{"compound": "Ca5MgSe6", "space_group": "C2/m", "method": "r²SCAN and r²SCAN+rVV10", "highest polar LO phonon frequency [cm^-1]": 279}
{"compound": "Hf2Ni2InBi", "space_group": "I-42d", "method": "DFT-r2SCAN", "remark": "signs depend on the cell's orientation", "piezoelectric stress constant (e14) [C m⁻²]": 0.21, "piezoelectric stress constant (e36) [C m⁻²]": 0.22}
{"compound": "TlAgI2", "space_group": "I4/mcm", "method": "r²SCAN+rVV10", "d_NN(Ag–I) [Å]": 2.87, "d_NN(Tl–I) [Å]": 3.59}
{"compound": "Hf6Ru7Ga16", "space_group": "Fm-3m", "method": "DFT-r2SCAN", "remark": "has imaginary modes", "frequency of the most unstable phonon mode [cm^-1]": -47, "max. phonon frequency [cm^-1]": 276}
{"compound": "K2Si4O9", "space_group": "P63/m", "system": "at 600 K", "method": "DFT-r2SCAN", "lattice thermal conductivity (κ_l) along [100] [W/m-K]": 2.2, "LTC along the b-axis [W/m-K]": 2.2, "phonon thermal conductivity parallel to c [W/m-K]": 4.0}
{"compound": "InBr3", "space_group": "C2/m", "system": "CB electrons", "method": "r²SCAN + SOC", "600 K Seebeck coefficient when doped to 1e+18 carriers per cubic centimeter [uV/K]": -623, "600 K Seebeck coefficient when doped to 1e+19 carriers per cubic centimeter [uV/K]": -427, "600 K Seebeck coefficient when doped to 1e+20 carriers per cubic centimeter [uV/K]": -248, "600 K Seebeck coefficient when doped to 1e+21 carriers per cubic centimeter [uV/K]": -97}
{"compound": "Ca2W3O8", "space_group": "Cm", "system": "holes in the valence band", "method": "r²SCAN+U + SOC", "600 K Seebeck coefficient when doped to 1e+18 carriers per cubic centimeter [uV/K]": 761, "600 K Seebeck coefficient when doped to 1e+19 carriers per cubic centimeter [uV/K]": 562, "600 K Seebeck coefficient when doped to 1e+20 carriers per cubic centimeter [uV/K]": 364, "600 K Seebeck coefficient when doped to 1e+21 carriers per cubic centimeter [uV/K]": 164}
{"compound": "Ba2Ag2TeSeF2", "space_group": "P4mm", "method": "DFT-r2SCAN", "frequency of the strongest Raman-active phonon [cm^-1]": 70, "area percentage of the strongest Raman peak": 44, "Raman efficiency (strongest line) [×10⁻⁹ per cm per sr]": 550, "Raman efficiency summed over all modes [×10⁻⁹ per cm per sr]": 1200, "orientationally averaged clamped-ion permittivity": 5.37}
{"compound": "Ni2Ge3O8", "space_group": "C2/m", "system": "at 300 K", "method": "r²SCAN+U", "frequency at 50% cumulative lattice thermal conductivity for 100 nm grains [cm^-1]": 100, "frequency at 90% cumulative lattice thermal conductivity for 100 nm grains [cm^-1]": 265}
{"compound": "PbBi4Te7", "space_group": "P-3m1", "system": "at 300 K", "method": "r²SCAN+rVV10", "lattice thermal conductivity (κ_l) along [100] [W/m-K]": 1.6, "LTC along the b-axis [W/m-K]": 1.6, "phonon thermal conductivity parallel to c [W/m-K]": 0.52, "experimental value": "thermal conductivity = 1.71 W/(m K) (in the basal plane, 295 K, less the electrons' part, phonon part of the measured thermal conductivity), thermal conductivity = 0.52 W/(m K) (along c, 295 K, less the electrons' part, phonon part of the measured thermal conductivity)"}
{"compound": "KI", "space_group": "Fm-3m", "system": "holes", "method": "r²SCAN + SOC", "300 K Seebeck coefficient when doped to 1e+18 carriers per cubic centimeter [uV/K]": 613, "300 K Seebeck coefficient when doped to 1e+19 carriers per cubic centimeter [uV/K]": 415, "300 K Seebeck coefficient when doped to 1e+20 carriers per cubic centimeter [uV/K]": 224, "300 K Seebeck coefficient when doped to 1e+21 carriers per cubic centimeter [uV/K]": 77}
{"compound": "Cu2CdGeTe2S2", "space_group": "C2", "system": "holes in the valence band", "method": "r²SCAN + SOC", "remark": "The undoped crystal's own electrons and holes change the coefficient by 10 μV/K or more up to 10¹⁸ per cm³ at 600 K and up to 10¹⁹ at 900 K, and the second set's often at heavier doping and lower temperature too. Those values, of which some even have their sign reversed, hang on the gap, and on giving electrons and holes the same relaxation time. r2SCAN usually makes a gap too narrow. HSE06 gives these bands a gap of 0.97 eV", "900 K Seebeck coefficient when doped to 1e+18 carriers per cubic centimeter [uV/K]": -116, "900 K Seebeck coefficient when doped to 1e+19 carriers per cubic centimeter [uV/K]": 219, "900 K Seebeck coefficient when doped to 1e+20 carriers per cubic centimeter [uV/K]": 303, "900 K Seebeck coefficient when doped to 1e+21 carriers per cubic centimeter [uV/K]": 155}
{"compound": "Hf2SnC MAX phase", "space_group": "P63/mmc", "method": "PBEsol + SOC", "plasma frequency ω_p [eV]": 4.9, "Fermi velocity v_F (rms) [×10⁶ m/s]": 0.64, "logarithmic average phonon frequency ω_log [meV]": 18, "coupling-weighted RMS phonon energy [meV]": 30, "λ⟨ω²⟩ [meV²]": 300, "λ-weighted median phonon energy [meV]": 17}
{"compound": "Rh2S3", "space_group": "R-3c", "method": "DFT-r2SCAN", "mean force-constant self-term for Rh [N/m]": 264, "mean force-constant self-term for S [N/m]": 213}
{"compound": "ordered SrSe0.5S0.5", "space_group": "R-3m", "method": "r²SCAN+rVV10", "Sr RMS displacement per axis at 0 K [Å]": 0.042, "Se RMS displacement per axis at 0 K [Å]": 0.043, "S RMS displacement per axis at 0 K [Å]": 0.054}
{"compound": "Pb2WO5", "space_group": "C2/m", "method": "DFT-r2SCAN", "Pb RMS displacement per axis at 0 K [Å]": 0.037, "W RMS displacement per axis at 0 K [Å]": 0.035, "O RMS displacement per axis at 0 K [Å]": 0.071}
{"compound": "MgFeAlO4", "space_group": "P4122", "system": "at 300 K", "method": "r²SCAN+U", "single-grain lattice thermal conductivity κ_l (a axis, 100 nm grain) [W/m-K]": 8.6, "b-axis lattice thermal conductivity of a single 100 nm grain [W/m-K]": 8.6, "intragranular κ_lat along the c axis (grain size 100 nm) [W/m-K]": 9.5}
{"compound": "AuAsSe", "space_group": "Pca21", "system": "CB electrons", "method": "r²SCAN + SOC", "remark": "The undoped crystal's own electrons and holes change the coefficient by 10 μV/K or more up to 10¹⁸ per cm³ at 600 K and up to 10¹⁹ at 900 K, and the second set's often at heavier doping and lower temperature too. Those values hang on the gap, and on giving electrons and holes the same relaxation time. r2SCAN usually makes a gap too narrow. HSE06 gives these bands a gap of 0.71 eV", "(S²σ/τ)_max at T = 300 K [×10¹⁰ W/(m K² s)]": 5.3, "(S²σ/τ)_max at T = 600 K [×10¹⁰ W/(m K² s)]": 15, "(S²σ/τ)_max at T = 900 K [×10¹⁰ W/(m K² s)]": 30}
{"compound": "Nb2Ru3Ge2", "space_group": "R3m", "method": "DFT-r2SCAN", "elastic constant C11 [GPa]": 366, "elastic constant C12 [GPa]": 160, "elastic constant C13 [GPa]": 155, "elastic constant C33 [GPa]": 346, "elastic constant C44 [GPa]": 84.7, "elastic constant C14 [GPa]": -5.5}
{"compound": "Cu2MoSe4", "space_group": "P-42m", "system": "at 300 K", "method": "r²SCAN+rVV10", "median mean free path of heat carriers [nm]": 46, "median group velocity of heat-carrying phonons [km/s]": 1.8, "thermal-conductivity-weighted median phonon lifetime [ps]": 21}
{"compound": "Na3ErCl6", "space_group": "P21/c", "method": "r²SCAN+rVV10", "percent a-axis strain at 1% volumetric strain": 0.44, "Δb/b (%) per 1% ΔV/V": 0.19, "percent change in lattice parameter c per 1% change in volume": 0.43}
{"compound": "NaCuTe", "space_group": "P4/nmm", "method": "r²SCAN + SOC", "ratio of electrical conductivity to relaxation time at 600 K without doping [×10¹⁸ per Ω m s]": 9e-05, "ratio of electrical conductivity to relaxation time at 900 K without doping [×10¹⁸ per Ω m s]": 0.0059}
{"compound": "La3Au3Sb4", "space_group": "I-43d", "system": "holes in the valence band", "method": "HSE06 + SOC", "(S²σ/τ)_max at T = 300 K [×10¹⁰ W/(m K² s)]": 11, "(S²σ/τ)_max at T = 600 K [×10¹⁰ W/(m K² s)]": 24, "(S²σ/τ)_max at T = 900 K [×10¹⁰ W/(m K² s)]": 32}
{"compound": "SrTiSi2O7", "space_group": "Cmcm", "method": "DFT-r2SCAN", "root-mean-square displacement of silicon atoms along a at 298 K [Å]": 0.066, "r.m.s. amplitude of vibration of silicon parallel to the b axis at 298 K [Å]": 0.074, "r.m.s. amplitude of thermal vibration of Si along the c-axis at T = 298 K [Å]": 0.062, "root-mean-square displacement of oxygen atoms along a at 298 K [Å]": 0.097, "r.m.s. amplitude of vibration of oxygen parallel to the b axis at 298 K [Å]": 0.096, "r.m.s. amplitude of thermal vibration of O along the c-axis at T = 298 K [Å]": 0.099}
{"compound": "Tl2WO4", "space_group": "P-3m1", "system": "holes", "method": "HSE06 + SOC", "600 K Seebeck coefficient when doped to 1e+18 carriers per cubic centimeter [uV/K]": 743, "600 K Seebeck coefficient when doped to 1e+19 carriers per cubic centimeter [uV/K]": 545, "600 K Seebeck coefficient when doped to 1e+20 carriers per cubic centimeter [uV/K]": 346, "600 K Seebeck coefficient when doped to 1e+21 carriers per cubic centimeter [uV/K]": 144}
{"compound": "ordered MgSe0.8S0.2", "space_group": "Immm", "system": "holes in the valence band", "method": "HSE06 + SOC", "peak relaxation-time-normalized power factor at 600 K with S at least 100 μV K⁻¹ in absolute value [×10¹⁰ W/(m K² s)]": 21}
{"compound": "Ag(C4H4N2)(NO2)", "space_group": "C2/c", "system": "holes in the valence band", "method": "r²SCAN + SOC", "(S²σ/τ)_max at T = 300 K [×10¹⁰ W/(m K² s)]": 8.2, "(S²σ/τ)_max at T = 600 K [×10¹⁰ W/(m K² s)]": 12, "(S²σ/τ)_max at T = 900 K [×10¹⁰ W/(m K² s)]": 12}
{"compound": "Ca2GaRuO6", "space_group": "P21/c", "system": "at 600 K", "method": "DFT-r2SCAN", "upper cut-off frequency enclosing 50% of the integrated spectral thermal conductivity κ(ω) [cm^-1]": 88, "upper cut-off frequency enclosing 90% of the integrated spectral thermal conductivity κ(ω) [cm^-1]": 219}
{"compound": "Sr2FeGaO5", "space_group": "Cmc21", "method": "r²SCAN+U", "calculated band gap of the nonpolar reference structure [eV]": 1.56}
{"compound": "fluorite-type ScH2", "method": "DFT-r2SCAN", "total e–ph coupling constant": 0.31, "Σλ_ν/λ for the three lowest phonon branches (ν = 1–3) [%]": 78, "superconducting critical temperature T_c [K]": 0.00, "T_c (anisotropic) [K]": 0.00, "phonon-enhanced Sommerfeld coefficient [mJ/(K² mol of formula units)]": 2.1, "total density of states at E_F (spin up + spin down) [per eV per atom]": 0.22}
{"compound": "BaAl2Ti2O8", "space_group": "P-3", "method": "DFT-r2SCAN", "clamped-ion dielectric permittivity ε(∞)": 2.90, "ionic dielectric constant": 4.75, "n": 1.70, "double refraction": 0.004, "normal-incidence reflectivity from ε_∞": 0.068, "electronic polarizability [Å³ per formula unit]": 19.7}
{"compound": "Cu2CdSiTe2Se2", "space_group": "Fmm2", "method": "r²SCAN+rVV10", "convex hull distance ΔE_hull [meV per atom]": 32, "energy of cohesion [eV/atom]": 3.41, "theoretical density [g/cm3]": 5.71, "SOC-corrected formation energy [eV/atom]": -0.306}